DFT-LDA run on HfZrO4 in Pmmn, (010) surface, 3.6 Å film finished: IP = 6.62 eV
PBE0@PBE run on LaYO3 in P2_1/m, No. 11, (0 1 0) surface plane, 3.8 Å film finished: IP = 6.24 eV
DFT-LDA run on SnZnSe2 in R3m, sheet, 2 layers (remark: doubtful) finished: IP = 6.37 eV
GGA-PBEsol run on Sr2HfSiO6 in Fm-3m, No. 225, (1 1 0) surface plane, 10.9 Å film finished: IP = 5.16 eV
GGA-PBE run on CdHg2SeTe2 in P3m1, No. 156, (11-20) surface plane, 4.6 Å film finished: IP = 5.27 eV
PBE+D3(BJ) run on LaLuS3 in P21/m, (100) surface, 13.7 Å film finished: IP = 5.51 eV
optB86b-vdW run on rutile TiO2 in P4_2/mnm, No. 136, (1 0 0) surface plane, 7.0 Å film finished: IP = 7.94 eV; vs measured: TiO2 (P42/mnm): ionisation energy 8.2 eV ((110) face)
rev-vdW-DF2 run on ordered Si0.5Ge0.5 in Pnma, No. 62, (0 0 1) surface plane, 6.8 Å film, hydrogen-capped finished: IP = 4.68 eV
DFT-LDA run on ferroelectric LiTaO3 in R3c, No. 161, (11-20) surface plane, 7.7 Å film finished: IP = 7.26 eV
rev-vdW-DF2 run on Cr2F3Cl3 in R3, sheet, 2 layers (remark: doubtful) finished: IP = 5.71 eV
rev-vdW-DF2 run on brucite MgH2O2, two-dimensional crystal, 1 layer finished: IP = 4.66 eV
GGA-PBEsol run on HfTiCo2Sb2 in R3m, No. 160, (11-20) surface plane, 4.2 Å film finished: IP = 4.10 eV
PBEsol+D3 run on Ca2NH in P-3m1, (11-20) surface, 7.0 Å film finished: IP = 2.40 eV
GGA-PBEsol run on Ge, (0 0 1) surface plane, 10.0 Å film, hydrogen-capped finished: IP = 4.71 eV
GGA-PBEsol run on B1 ZnO, (1 1 0) surface plane, 6.0 Å film finished: IP = 5.26 eV; vs measured: ZnO (P63mc): ionisation energy 7.82 eV (photothreshold)
PBE+D3(BJ) run on Sb2Se3 in Pnma, No. 62, two-dimensional crystal, 2 layers finished: IP = 4.97 eV; vs measured: Sb2Se3 (orthorhombic, Pbnm setting, Pnma): ionisation energy 5.13 eV ((100) face, XPS valence band edge and secondary electron cut-off)
GGA-PBE run on antifluorite Mg2Sn in Fm-3m, No. 225, (1 1 1) surface plane, 11.8 Å film finished: IP = 3.40 eV
WC run on BC15, two-dimensional crystal, close pair finished: IP = 5.48 eV
r2SCAN meta-GGA run on HInO2 in Pmn2_1, No. 31, (1 0 0) surface plane, 11.7 Å film finished: IP = 6.53 eV
rSCAN run on BiBr3 in P-31m, No. 162, two-dimensional crystal, 1 layer finished: IP = 7.54 eV
revPBE+D3(BJ) run on InGaAlAs3 in P3m1, No. 156, (11-20) surface plane, 6.3 Å film finished: IP = 5.03 eV
HSEsol run on GeSiN2O in Cm, No. 8, (0 1 0) surface plane, 7.5 Å film finished: IP = 7.44 eV
r2SCAN+D3(BJ)-ATM run on brucite-type H2ZnO2, two-dimensional crystal, 1 layer finished: IP = 4.04 eV
GGA-PBEsol run on LiBGeO4 in I-4, (100) surface, 11.3 Å film finished: IP = 7.22 eV